First-principles data

Calculations on monoclinic CoNiSe4 (space group P2/m, #10) with GGA-PBEsol yield a volume of 16.9 Å³ per atom.

Experiment gives NiSi (Pnma) a work function of 4.84 eV. With GGA-PBEsol, we obtain for the (010) surface of NiSi (space group Pmmn) (9.8 Å film) a work function of 4.95 eV.

Experimentally, bulk CsBr (CsCl type, Pm-3m) has a band gap of 7.3 eV (mostly low-temperature values). Calculations on the (110) surface of CsCl-type CsBr (space group Pm-3m) (9.0 Å film) with HSE06@PBE yield a calculated band gap of 4.96 eV.

In the lab, Na (Im-3m) shows a volume of 37.98 Å³/atom (78 K, diffraction). With PET-OMAD-S (machine-learned potential), we obtain for Na (space group Pm-3n) a volume of 36.6 Å³ per atom.

Calculations on the Mg(Cd) defect (12-fold site) in cubic KCd13 (space group Fm-3c, #226) (1 in every 26 substituted) with GGA-PBE (remark: doubtful: it includes the strain energy of another functional's geometry) yield a substitution energy of -0.29 eV.

Calculations on ZnHg3S2Te2 (space group P3m1) with SevenNet-0 (machine-learned potential) yield an elastic constant C44 of 8.46 GPa and a highest zone-centre vibration of the computed cell of 250.7 cm⁻¹.

Calculations on the I(S) defect (site 1 of 3) in trigonal TaMoS3Se (space group P3m1, #156) (1 in every 12 substituted) with LDA yield a density of states within about 0.4 eV of the Fermi level of 0.250 states/eV per atom.

In the lab, ZnAl2O4 (Fd-3m) shows a volume of 9.44 Å³/atom (diffraction). With LDA+U, we obtain for ZnAl2O4 spinel (space group Fd-3m, #227) a volume of 9.2 Å³ per atom.

Calculations on the (100) orthorhombic HfIrSi2 surface (space group Pmn2_1, #31) (4.0 Å thick) with revPBE (remark: doubtful: it includes the strain energy of another functional's geometry) yield a surface energy of 1.42 J/m².

Calculations on an ultrathin sheet of orthorhombic ordered W0.5Mo0.5O3 (space group Pmn2_1, #31) (2 layers thick) with rev-vdW-DF2 yield a cleavage energy of 0.30 J/m².

Calculations on the (001) orthorhombic HfPdSi surface (space group Pnma, #62) (7.5 Å thick) with GGA-PBEsol yield a calculated band gap of 0.00 eV.

With MACE-MPA-0 (machine-learned potential), we obtain for HfWO5 (space group Pm) a volume of 14.6 Å³ per atom.